PBEsol predicts that InAlNSb in Cm (+1% biaxial strain in the (010) plane) has a unit cell dimension a of 17.21 angstrom, a length of lattice vector b of 3.200 angstrom, a c-axis length of 5.848 angstrom, a density of 5.821 g/cm3, a nearest-neighbor distance averaged over all atoms of 2.178 angstrom and a shortest Al nearest-neighbour distance of 1.848 angstrom.

PBEsol predicts that Ba2CoWO6 in Fm-3m has a unit cell dimension a of 8.021 angstrom, a density of 7.895 g/cm3 and a nearest-neighbor distance averaged over all atoms of 2.131 angstrom. Measurements on Ba2CoWO6 (Fm-3m) find a = 8.106 Å (cubic double perovskite, rock-salt ordered, 300 K, neutron powder diffraction).